V₂MoTe₆ (space group C2/m, monoclinic), +0.75% uniaxial strain along [100] by rVV10 → cell volume per atom 26.2 A^3/atom
In₂Al₃P₅ (space group R3m, rhombohedral), -1.5% biaxial strain in the (10-10) plane by r2SCAN → cell volume per atom 22.0 A^3/atom
Y₃Ni₄Pb₄ (space group Immm, orthorhombic) by MACE-MPA-0 (machine-learned potential) → cell volume per atom 21.2 A^3/atom
Ba₂AuAg₃Ge₄ (space group P4̄m2, tetragonal) by PET-OMat-S (machine-learned potential) → cell volume per atom 23.8 A^3/atom
Ba2Au5BiSb2 (space group P-4m2) by PBEsol → cell volume per atom 26.8 A^3/atom
Cr₂Co₃Sn₂ (space group R3m, rhombohedral) by CHGNet 0.3.0 (machine-learned potential) → cell volume per atom 14.7 A^3/atom
Ti2V4MoWGe4 (space group Cm) by r2SCAN → cell volume per atom 14.9 A^3/atom
AuSbO₂ (space group R3̄m, rhombohedral), -1% biaxial strain in the (0001) plane by SCAN → cell volume per atom 17.0 A^3/atom
Ta2ZrS2Se4 (space group P3m1) by rev-vdW-DF2 → cell volume per atom 22.7 A^3/atom
Pt₂Au₃ (space group R3̄m, rhombohedral), at 2 GPa by r2SCAN → cell volume per atom 16.4 A^3/atom
ZrSn₂S₄Se₂ (space group C2/m, monoclinic) by rev-vdW-DF2 → cell volume per atom 24.0 A^3/atom
InGa6Sb5As2 (space group R3m) by PBEsol → cell volume per atom 27.7 A^3/atom
Zr2FeSi2 (space group C2/m) by HSE06 → cell volume per atom 15.8 A^3/atom
Zr2PdCu (space group P4/mmm), +1% uniaxial strain along [110] by PBEsol → cell volume per atom 17.5 A^3/atom
PbGeAs2 (space group I-42d) by TM (remark: doubtful: it relaxed to a cell whose proportions differ from the given one's by over 8%) → cell volume per atom 24.9 A^3/atom
VCo₃B₂ (space group P6/mmm, hexagonal) by OFR2 → cell volume per atom 9.3 A^3/atom
Ca₂PbO₃ (space group P3̄m1, trigonal) by HSE06 → cell volume per atom 15.1 A^3/atom
Be₃CdHg₃S₇ (space group R3m, rhombohedral), +1% uniaxial strain along [0001] by r2SCAN → cell volume per atom 20.6 A^3/atom
ZrWN₂ (space group P6̄, hexagonal), -3% biaxial strain in the (0001) plane by r2SCAN → cell volume per atom 11.3 A^3/atom
C₆H₂Br₂N₂O (space group P2₁2₁2₁, orthorhombic), at 1 GPa by rVV10 → cell volume per atom 13.0 A^3/atom; vs measured: C6H2Br2N2O (P212121) at ambient pressure: volume = 13.87 Å³/atom (200 K, diffraction)
VCu (space group P4/mmm, tetragonal) by PBEsol → cell volume per atom 12.2 A^3/atom
MnFeCo₃Ni₃ (space group C2/m, monoclinic) by PBEsol → cell volume per atom 10.6 A^3/atom
Cs2PbO2 (space group P-1) by PBEsol → cell volume per atom 27.8 A^3/atom
Sc₃HfZn₄ (space group P4/mmm, tetragonal) by vdW-DF → cell volume per atom 19.0 A^3/atom
Zn3SSeTe (space group Imm2) by PBEsol → cell volume per atom 23.0 A^3/atom
cubic perovskite KMnCl₃, at 2 GPa by HSE06 → cell volume per atom 24.3 A^3/atom
PtAuPb₂ (space group Pmma, orthorhombic) by SCAN+rVV10 → cell volume per atom 22.7 A^3/atom
CuWS₄ (space group P2/c, monoclinic) by r2SCAN → cell volume per atom 18.4 A^3/atom
MoPt₄ (space group I4/m, tetragonal) by PET-MAD-S 1.6 (machine-learned potential) → cell volume per atom 15.2 A^3/atom
Ni5GaP (space group P4/mmm), -1% biaxial strain in the (100) plane by HSE03 → cell volume per atom 11.1 A^3/atom
Ti₂I₃Br₃ (space group Amm2, orthorhombic) by rev-vdW-DF2 → cell volume per atom 31.7 A^3/atom
Mo3CAs (space group Cmcm), +1% biaxial strain in the (001) plane by HSE06 → cell volume per atom 13.5 A^3/atom